First-principles data

When unstrained LaTaO4 (Cmc21) is measured, the volume is 13.70 Å³/atom (diffraction). MACE-MPA-0 (machine-learned potential) gives orthorhombic lanthanum tantalate (biaxial ε∥ = -3.6%, (001) plane) a mean atomic volume of 13.7 Å³ per atom.

GGA-PBEsol gives lithium metathioborate [No. 156] (uniaxial strain ε = -1% along [0001]) (remark: doubtful: the k-points may have missed a band edge, or a crossing of bands) a computed E_gap of 0.72 eV.

GGA-PBE predicts that Sc₅ZrN₆ [No. 12] (cell parameters taken from ZrTi₅N₆) has a computed E_gap of 0.00 eV.

LDA gives Hg₃SiTe [No. 47] a mean atomic volume of 24.0 Å³ per atom.